First-principles data

Al$_{3}$Co$_{4}$W (space group I4/mmm) / TM / net magnetization: 0.4 μ_B/atom
BiIn$_{3}$Ag$_{8}$ (space group R3m) / DFT (LDA) (remark: doubtful: it includes the strain energy of another functional's geometry) / E$_{f}$: 0.0 eV per atom
SbGaSeTe$_{2}$ (space group R3m) / r²SCAN+rVV10 / atomic volume: 28 A^3/atom
C$_{10}$H$_{10}$O$_{2}$S$_{2}$ (space group C2/c), ε$_{biax}$ = -1.5% in the (010) plane / rVV10 / conduction-band effective mass: 2.66 m_0
In$_{2}$Au$_{2}$Sb (space group P$\bar{3}$m1), ε$_{biax}$ = +1% in the (0001) plane / DFT-r2SCAN (remark: doubtful) / distance from gold to the furthest atom in its first coordination sphere: 2.993 Å
ZrK$_{2}$PoO$_{6}$ (space group Fm$\bar{3}$m) / DFT-PBEsol / conduction-band effective mass: 0.33 m_0
Zn$_{2}$PbMg$_{3}$S$_{6}$ (space group P1) / evGW@r²SCAN / theoretical E$_{g}$^dir: 3.829 eV
GaAgS$_{2}$ (space group P3m1), uniaxially strained by -3% along [11$\bar{2}$0] / DFT-PBEsol / theoretical E$_{g}$^dir: 1.071 eV [experiment: unstrained GaAgS2 (chalcopyrite, I-42d): band gap = 2.64 eV (298 K, direct)]
C$_{14}$H$_{12}$N$_{2}$O$_{4}$ (space group P$\bar{1}$), ε$_{biax}$ = -0.8% in the (001) plane / HSE06+D3 / distance from oxygen to the furthest atom in its first coordination sphere: 1.226 Å / (001) out-of-plane strain: 1.503 %
Cs$_{2}$Ge$_{2}$Se$_{5}$ (space group P2$_{1}$/c) / MACE-MPA-0 (machine-learned potential) / incompressibility: 9 GPa
NiAs-type BaO (space group P6$_{3}$/mmc), ε$_{biax}$ = -1.6% in the (11$\bar{2}$0) plane / DFT-r2SCAN / atomic volume: 20 A^3/atom
ZnCu$_{2}$GeSe$_{4}$ (space group Pmn2$_{1}$), constrained to the Cu$_{2}$ZnSiSe$_{4}$ lattice / rSCAN / theoretical E$_{g}$^dir: 0.310 eV [experiment: unstrained ZnCu2GeSe4 (I-4): band gap = 1.38 eV (powder, diffuse reflectance)]
Cu$_{2}$MgSiSe$_{4}$ (space group I$\bar{4}$2m) / rev-vdW-DF2 / conduction-band effective mass: 0.11 m_0
AgBC$_{4}$PN$_{3}$ (space group R3m) / DFT-r2SCAN / atomic volume: 20 A^3/atom
ZnPt$_{3}$Sr$_{2}$Sb$_{4}$ (space group P$\bar{4}$m2) / r²SCAN+SOC / E$_{f}$: -0.8 eV per atom
GaNiV (space group P6$_{3}$/mmc) / DFT-PBEsol / average DOS within approximately ±0.2 eV of the Fermi level: 0.973 states/eV per atom / G$_{Hill}$: 81.00 GPa / Hill-averaged Young's modulus: 212.6 GPa / C$_{11}$: 338.9 GPa / C$_{12}$: 146.0 GPa / C$_{13}$: 112.1 GPa
In2O3 (space group C2/m) / DFT-r2SCAN / atomic volume: 12 A^3/atom [experiment: In2O3 (R-3c): volume = 12.61 Å³/atom (diffraction)]
zinc-blende WC / rSCAN / atomic volume: 13 A^3/atom [experiment: WC (P-6m2): volume = 10.32 Å³/atom (diffraction)]
ZrLi$_{2}$Na$_{2}$S$_{2}$O$_{2}$ (space group C2/m) / DFT-HSE06 / theoretical electronic band gap: 2.6 eV
IrBa$_{2}$O$_{6}$ (space group Fm$\bar{3}$m), (110) plane strained biaxially by +4.5%, remaining dimensions unchanged / r²SCAN+SOC / theoretical electronic band gap: 0.0 eV
ZnMg$_{4}$Se$_{5}$ (space group R$\bar{3}$m) / SevenNet-l3i5 (machine-learned potential) / atomic volume: 21 A^3/atom
RuLaNa$_{2}$O$_{6}$ (space group Fm$\bar{3}$m) / DFT-r2SCAN / average DOS within approximately ±0.2 eV of the Fermi level: 0.419 states/eV per atom
Zn$_{2}$CoSc$_{3}$ (space group P4/mmm) / DFT (LDA) / E$_{f}$: -0.4 eV per atom
CoAu6Al (space group P4/mmm) / DFT-r2SCAN (remark: not the ground state) / atomic volume: 16 A^3/atom